DFT results

formula, space group, system, method, remark, computed minimum direct energy gap [eV], measured
CaGeO3 perovskite, Pnma, -, r²SCAN0, -, 5.38, -
zinc-blende GaSb, F-43m, geometry from r2SCAN plus rVV10 nonlocal correlation, PBE0, -, 1.42, "band gap = 0.7 eV (cubic, 300 K)"
FeSi2, Cmce, -, optB86b-vdW, -, 0.74, "smallest direct gap = 0.85 eV (beta, optical)"
AgBiP2Se6, R-3, -, rVV10, -, 0.99, "smallest direct gap = 1.67 eV (20 K, micro-thermoreflectance)"
tetragonal BaTiO3, P4mm, -, rVV10, -, 2.25, "smallest direct gap = 3.13 eV (tetragonal, single crystal, 298 K, from k^2 extrapolation, optical absorption edge)"
gadolinium gallium garnet (Gd3Ga5O12), -, -, optB86b-vdW, -, 3.26, "band gap = 5.66 eV (single crystal, spectroscopic ellipsometry and transmittance)"
La2ZrS5, Pnma, at the r2SCAN geometry, G0W0@r²SCAN, -, 2.26, -
CsCl-type TlCl, -, geometry from r2SCAN plus rVV10 nonlocal correlation, G0W0@r²SCAN, -, 3.70, "smallest direct gap = 3.41 eV (CsCl structure, 4.2 K, X6+ to X6-)"
ilmenite FeTiO3, -, using the r2SCAN+U-optimized structure, PBEsol-1/2, -, 0.16, -
wurtzite-derived Zn2PN3, -, at the r2SCAN geometry, HSE06 with spin-orbit coupling, -, 4.97, -
BiTeI, P3m1, geometry from r2SCAN plus rVV10 nonlocal correlation, evGW0, -, 1.95, BiTeI (P-3m1): band gap = 0.38 eV
TiBr2, P-3m1, -, r2SCAN, -, 1.01, -
BaPd(IO3)4, P1, -, AM05, -, 2.03, band gap = 1.97 eV (UV-vis diffuse reflectance)
KInS2, C2/c, -, r2SCAN, -, 2.66, -
InGaO3 II, -, -, SCAN, -, 2.37, "InGaO3 (β-Ga2O3 type, C2/m): band gap = 3.3 eV (approximate)"
K4Nb2S11, Pca21, -, r2SCAN, -, 1.66, -
orthorhombic CaCl2, Pnnm, -, vdW-DF2, -, 5.30, "band gap = 10.5 eV (single crystal, XPS and quantum yield)"
P2Se5, P2_1/c, geometry from r2SCAN plus rVV10 nonlocal correlation, CAM-B3LYP, -, 4.79, -
scheelite-type CaMoO4, I41/a, on the r2SCAN structure, evGW0, -, 6.04, "band gap = 4.5 eV (tetragonal scheelite, single crystal, optical absorption)"
BeSO4, I-4, -, HSE06+D3, -, 9.53, -
3C-AlN, -, -, r²SCAN+D4, -, 4.92, "AlN (F-43m): smallest direct gap = 5.93 eV (film, spectroscopic ellipsometry)"
Ba2ZnV2O8, P2_1/c, at the r2SCAN geometry, PBE0, -, 5.93, -
Bi2Ge3O9, P63/m, -, vdW-DF-cx, -, 3.01, -
H3PO4, P21/c, -, revPBE, it relaxed far from the starting structure, 5.97, -
pyrite-type RuS2, -, -, r²SCAN0, -, 3.41, smallest direct gap = 1.85 eV
zero-dimensional perovskite Cs4PbBr6, -, -, B3LYP, -, 5.20, optical gap = 3.9 eV (Pb2+ A-band transition energy)
Tl4Nb2S11, P-1, -, "r²SCAN, corrected for spin-orbit coupling", -, 1.41, -
Cs2AgBiBr6, Fm-3m, -, AM05, -, 2.25, "Cs2AgBiBr6 (Fm-3m): smallest direct gap = 2.5 eV (film, optical absorption)"
cubic Y2O3, Ia-3, -, HSEsol, -, 5.68, band gap = 5.6 eV (approximate value)
CsCuS6, P-1, geometry from r2SCAN plus rVV10 nonlocal correlation, LC-ωPBE, -, 6.99, band gap = 2.2 eV
sulvanite Cu3NbS4, -, -, PBE, -, 2.06, -
KV2O4(IO3)3, Ima2, at the r2SCAN geometry, CAM-B3LYP, -, 5.76, -